Q: What does r²SCAN+U+rVV10 shifted to the HSE06 gap give for Tl2MnF5·H2O (Cmcm)?
A: The index of refraction along a at a wavelength of 589 nm is 1.81, the n (E ∥ b, λ = 589 nm) is 1.81 and the nc(589 nm) is 1.75.

Task: estimate the r²SCAN shifted to the HSE06 gap result for K2Ga2O(PO4)2 (P-1, No. 2).
Answer: n (λ = 589 nm, E at 17° to a) 1.56, refractive index at 589 nm in a direction 38° from the b axis 1.57 and refractive index at 589 nm in a direction 59° from the b axis 1.58

Task: estimate the r²SCAN shifted to the HSE06 gap+SOC result for Ba2SrPbSe4 (P2/m, No. 10).
Answer: n (λ = 589 nm, E at 4° to a) 2.74, index of refraction at 589 nm almost perpendicular to the ab-plane 2.77 and n (E ∥ b, λ = 589 nm) 2.83

Q: What does r²SCAN shifted to the HSE06 gap give for AgMg2WO6 (P1)?
A: The refractive index at 589 nm at 41° to the c axis is 1.50, the n (λ = 589 nm, E at 30° to a) is 1.78 and the refractive index at 589 nm in a direction 29° from the b axis is 2.07.

Q: What does r²SCAN+rVV10 shifted to the HSE06 gap give for RbTl2BSe3 (P21/m)?
A: The refractive index at 589 nm at 41° to the c axis is 2.66, the n (λ = 589 nm, E at 47° to a) is 3.01 and the n (E ∥ b, λ = 589 nm) is 3.43.

Q: What does r²SCAN+U+rVV10 shifted to the HSE06 gap give for LiMnH4P4O14 (P-1)?
A: The refractive index at 589 nm in a direction 55° from the b axis is 1.58, the n (λ = 589 nm, E at 30° to a) is 1.66 and the refractive index at 589 nm at 27° to the c axis is 1.67.

Q: What does r²SCAN+U+rVV10 shifted to the HSE06 gap give for NaYMnBr6 (P-31c, No. 163)?
A: The ordinary refractive index at 589 nm is 1.91 and the nc(589 nm) is 1.88.

Task: estimate the r²SCAN+U+rVV10 shifted to the HSE06 gap result for LiTiBr4 (P2/m, No. 10).
Answer: refractive index at 589 nm at 32° to the c axis 1.99, n (E ∥ b, λ = 589 nm) 2.06 and n (λ = 589 nm, E at 32° to a) 2.19

Q: What does r²SCAN+rVV10 shifted to the HSE06 gap give for Sn4GeSe6 (Cc, No. 9)?
A: The index of refraction along a at a wavelength of 589 nm is 4.05, the n (E ∥ b, λ = 589 nm) is 3.56 and the index of refraction at 589 nm for light polarized perpendicular to the ab-plane is 3.82.

Task: estimate the r²SCAN shifted to the HSE06 gap result for LiCe(CN2)2 (P21/m, No. 11).
Answer: n (E ∥ b, λ = 589 nm) 1.76, n (λ = 589 nm, E at 31° to a) 1.96 and refractive index at 589 nm at 42° to the c axis 2.14

Q: What does r²SCAN+rVV10 shifted to the HSE06 gap give for AgAlI4 (I-4, No. 82)?
A: The ordinary refractive index at 589 nm is 2.12 and the nc(589 nm) is 2.11.

Q: What does r²SCAN shifted to the HSE06 gap+SOC give for Y2BiGaS6 (P21/m, No. 11)?
A: The n (λ = 589 nm, E at 8° to a) is 2.70, the index of refraction at 589 nm almost perpendicular to the ab-plane is 2.76 and the n (E ∥ b, λ = 589 nm) is 2.91.

Q: What does r²SCAN+rVV10 shifted to the HSE06 gap give for RbCdRhCl6 (P312, No. 149)?
A: The ordinary refractive index at 589 nm is 1.86 and the nc(589 nm) is 1.82.

Q: What does r²SCAN shifted to the HSE06 gap give for PdP2O6 (C2/c)?
A: The refractive index at 589 nm at 30° to the c axis is 1.62, the n (E ∥ b, λ = 589 nm) is 1.75 and the n (λ = 589 nm, E at 36° to a) is 1.77.

Task: estimate the r²SCAN+U+rVV10 shifted to the HSE06 gap result for LiMnI3 (C2/m).
Answer: n (λ = 589 nm, E at 10° to a) 2.00, n (E ∥ b, λ = 589 nm) 2.02 and index of refraction at 589 nm almost perpendicular to the ab-plane 2.03

Q: What does r²SCAN shifted to the HSE06 gap give for MgZrMoO6 (P42nm, No. 102)?
A: The ordinary refractive index at 589 nm is 2.43 and the nc(589 nm) is 2.50.

Task: estimate the r²SCAN+rVV10 shifted to the HSE06 gap result for C6H6N2O8U (Pc, No. 7).
Answer: n (λ = 589 nm, E at 40° to a) 1.74, n (E ∥ b, λ = 589 nm) 1.82 and refractive index at 589 nm at 31° to the c axis 1.86

Q: What does r²SCAN+rVV10 shifted to the HSE06 gap give for Na2AuSb (Cmcm, No. 63)?
A: The index of refraction along a at a wavelength of 589 nm is 3.21, the n (E ∥ b, λ = 589 nm) is 5.73 and the nc(589 nm) is 3.30.

Task: estimate the r²SCAN+rVV10 shifted to the HSE06 gap result for NaAg2RhCl8 (P-1, No. 2).
Answer: n (λ = 589 nm, E at 28° to a) 1.80, refractive index at 589 nm in a direction 24° from the b axis 1.99 and refractive index at 589 nm at 27° to the c axis 2.02

Task: estimate the r²SCAN shifted to the HSE06 gap result for BiAlO3 (Pmc21, No. 26).
Answer: index of refraction along a at a wavelength of 589 nm 2.37, n (E ∥ b, λ = 589 nm) 2.28 and nc(589 nm) 2.22

Task: estimate the r²SCAN shifted to the HSE06 gap result for CdGeO3 ilmenite (R-3).
Answer: ordinary refractive index at 589 nm 2.00 and nc(589 nm) 2.02

Task: estimate the r²SCAN+U+rVV10 shifted to the HSE06 gap result for α-Tl4CrI6.
Answer: ordinary refractive index at 589 nm 2.49 and nc(589 nm) 2.48

Q: What does r²SCAN shifted to the HSE06 gap give for ScNb3(PO4)6 (R3, No. 146)?
A: The ordinary refractive index at 589 nm is 1.83 and the nc(589 nm) is 1.81.

Task: estimate the r²SCAN+rVV10 shifted to the HSE06 gap result for BaLaAuTe3 (P21/m, No. 11).
Answer: n (λ = 589 nm, E at 7° to a) 3.24, n (E ∥ b, λ = 589 nm) 3.37 and index of refraction at 589 nm almost perpendicular to the ab-plane 3.38

Q: What does r²SCAN shifted to the HSE06 gap give for KCu3S2 (C2/m, No. 12)?
A: The index of refraction at 589 nm for light polarized perpendicular to the ab-plane is 2.80, the index of refraction along a at a wavelength of 589 nm is 3.00 and the n (E ∥ b, λ = 589 nm) is 3.17.

Task: estimate the r²SCAN shifted to the HSE06 gap result for SrAg2GeF8 (P2/m).
Answer: refractive index at 589 nm at 34° to the c axis 1.54, n (E ∥ b, λ = 589 nm) 1.55 and n (λ = 589 nm, E at 41° to a) 1.55

Q: What does r²SCAN+rVV10 shifted to the HSE06 gap give for Pb3GeBr8 (R-3m, No. 166)?
A: The ordinary refractive index at 589 nm is 2.39 and the nc(589 nm) is 2.31.

Task: estimate the r²SCAN shifted to the HSE06 gap result for Rb4CuCd3F12 (I4/mmm, No. 139).
Answer: ordinary refractive index at 589 nm 1.48 and nc(589 nm) 1.49

Task: estimate the r²SCAN+rVV10 shifted to the HSE06 gap result for RbAg2NbBr8 (P-1, No. 2).
Answer: refractive index at 589 nm at 28° to the c axis 2.07, n (λ = 589 nm, E at 53° to a) 2.30 and n (λ = 589 nm, E at 39° to a) 2.85

Measurements on PbCO3 (Pnma) find a refractive index of 2.08 (cerussite, at 589 nm, single listed value) and a refractive index of 2.074 (along c, visible-light principal index beta).
Q: What does r²SCAN shifted to the HSE06 gap give for cerussite (lead carbonate) (Pnma, No. 62)?
A: The index of refraction along a at a wavelength of 589 nm is 1.84, the n (E ∥ b, λ = 589 nm) is 2.09 and the nc(589 nm) is 2.09.

Task: estimate the r²SCAN+U shifted to the HSE06 gap result for SrFeRhO6 (P312, No. 149).
Answer: ordinary refractive index at 589 nm 3.25 and nc(589 nm) 2.91

Q: What does r²SCAN+rVV10 shifted to the HSE06 gap give for C8H21NO4S (P-1, No. 2)?
A: The refractive index at 589 nm at 40° to the c axis is 1.56, the refractive index at 589 nm in a direction 27° from the b axis is 1.56 and the n (λ = 589 nm, E at 49° to a) is 1.57.